DFT results

Compound	Symmetry	Case	Theory	Remark	Result	experimental value
rhombohedral Mg2ZrSnO6	R3	neutral missing Mg atom (site 1 of 2), 40-atom cell, from the pure elements	PET-OMat-S (machine-learned potential)	-	formation energy E_f 8.38 eV	-
FePd2Zn	P4/mmm	(110) surface, 7.8 Å film	PBEsol	-	average nearest-neighbour interatomic distance 2.560 Å; height difference between the highest and lowest nuclei in the film 6.154 Å; minimum distance between any two atoms 2.498 Å	-
(111)-oriented cubic Rb2ReCl6 surface	Fm-3m	5.7 Å film	PBEsol	not the ground state	largest local spin magnetic moment μ_spin 1.920 μB	-
trigonal Ta2NbWC2	P3m1	neutral missing Ta atom (site 1 of 2), 24-atom cell	HSE06	-	density of states within about 0.4 eV of the Fermi energy 0.277 states/eV per atom	-
monoclinic ReO2F3	P21/c	Re-site Mo, 1 in 8	HSE06	doubtful	calculated largest Eg near the Fermi energy 3.162 eV	-
tetragonal SrHfPd2	P4/mmm	neutral Sr-on-Pd antisite defect, 32-atom cell	r²SCAN	-	density of states within about 0.4 eV of the Fermi energy 0.588 states/eV per atom	-
monoclinic Ti2TaWAl8	Pm	-	r²SCAN	-	a 3.901 Å; b lattice parameter 7.895 Å; unit-cell parameter c 6.363 Å; theoretical density 6.022 g cm⁻³; average nearest-neighbour interatomic distance 2.690 Å; mean separation ⟨d⟩ between tungsten and its 12 closest neighbors 2.811 Å	-
(110)-oriented tetragonal Fe5PtPd3Ni surface	P4mm	3.7 Å film	EAM (force field)	-	surface energy per unit area 1.92 J/m^2	-
(11-20)-oriented rhombohedral HgIn4P4S surface	R3m	8.3 Å film	N12-SX	-	calculated direct band gap 2.172 eV	-
rhombohedral SrMo6Se8	R-3	Mo-site W, 1 in 12	PBEsol	-	density of states within about 0.4 eV of the Fermi energy 0.425 states/eV per atom	-
triclinic ordered Hf0.875Zr0.125N	P-1	N-site C (site 3 of 4), 1 in 16	HSE06	-	density of states within about 0.4 eV of the Fermi energy 0.267 states/eV per atom	-
trigonal In2BNP2	P3m1	B-site Si, 1 in 4	PET-OMat-S (machine-learned potential)	-	ΔE_sub -0.63 eV	-
(110)-oriented tetragonal Y3Te2Se surface	I4/mmm	11.8 Å film	r2SCAN+SOC	-	vacuum work function 3.01 eV	-
monoclinic ordered Al0.75In0.25Br3	C2	-	PET-OMat-S+D3(BJ) (machine-learned potential)	-	mean atomic volume 28.3 Å³ per atom	-
monoclinic ordered Hf0.25Zr0.75Se0.25Te1.75	Pm	Te-site Bi (site 5 of 7), 1 in 14	r²SCAN	-	density of states within about 0.4 eV of the Fermi energy 0.273 states/eV per atom	-
orthorhombic GaAl2BP4	Amm2	Al-site Si, 1 in 8	r²SCAN	-	a 3.691 Å; b lattice parameter 7.392 Å; unit-cell parameter c 10.56 Å; avg. dopant–NN distance (4 neighbors) 2.276 Å; atomic volume change ΔΩ/Ω0 -0.954 %	-
HfZrTa2Sn2	Fmm2	-	PET-OMat-S (machine-learned potential)	-	mean atomic volume 21.2 Å³ per atom	-
cubic SrGa2O4	Fd-3m	-	SOGGA11	-	average electron effective mass 0.36 m_e	-
Mo3Te4	R-3	Au substituting for Mo, 1 in 12	PBEsol	-	calculated energy gap between occupied and unoccupied states 0.000 eV	-
tetragonal GdCuOSe	P4/nmm	Se-site As, 1 in 8	HSE06	doubtful	total spin magnetic moment of the cell 55 μB	-
triclinic Zn3P2O8	P-1	-	r²SCAN	-	mean atomic volume 11.2 Å³ per atom	Zn3P2O8 (C2/c): volume 12.80 Å³/atom (diffraction)
Y2Sc3In2N7	R3m	O substituting for N (site 3 of 7), 1 in 21	r2SCAN+D3(BJ)	-	calculated largest Eg near the Fermi energy 1.091 eV; calculated energy gap between occupied and unoccupied states 0.000 eV	-
trigonal CoAgAl3	P3m1	-	r²SCAN	-	a 4.139 Å; unit-cell parameter c 5.126 Å	-
(111)-oriented cubic Pt surface	Fm-3m	9.0 Å film	r²SCAN	-	calculated E_gap 0.00 eV	bulk Pt (Fm-3m): band gap 0 eV (a metal, no gap)
orthorhombic Al5Sb3Te3	Pmm2	neutral missing Sb atom (site 2 of 2), 44-atom cell	r²SCAN	-	average outward displacement of the defect's nearest neighbors -0.165 Å; largest displacement of a host atom 0.692 Å	-
InAl4PAs4	Imm2	neutral H interstitial, 50-atom cell, from the pure elements	PBEsol	doubtful	formation energy E_f 1.60 eV	-
orthorhombic ScBiO4	Cmmm	Sc-site Cd, 1 in 4	DD-r2SCANH	-	calculated largest Eg near the Fermi energy 0.951 eV; calculated energy gap between occupied and unoccupied states 0.000 eV; total spin magnetic moment of the cell 1 μB; largest local spin magnetic moment μ_spin 0.178 μB	-
cubic Tl2ReCl6	Fm-3m	-	PBEsol+SOC	not the ground state	magnetic moment per atom 0.32 μ_B/atom	-
rhombohedral Y2PTe	R-3m	P-site As, 14.3% As	optB88-vdW	-	density of states within about 0.4 eV of the Fermi energy 0.366 states/eV per atom	-
monoclinic ordered Hf0.5Ti0.5SSe	Pm	neutral Se-on-S antisite defect (next to 2 Hf and 1 Ti), 24-atom cell	r2SCAN+D3(BJ)	-	density of states within about 0.4 eV of the Fermi energy 0.121 states/eV per atom	-
La2PtAuGe4	P-1	-	HSE06	-	calculated E_gap 0.00 eV	-
monoclinic ordered In0.8Ga0.2P0.2Sb0.8	Cm	-	PBEsol	-	mean atomic volume 31.3 Å³ per atom	-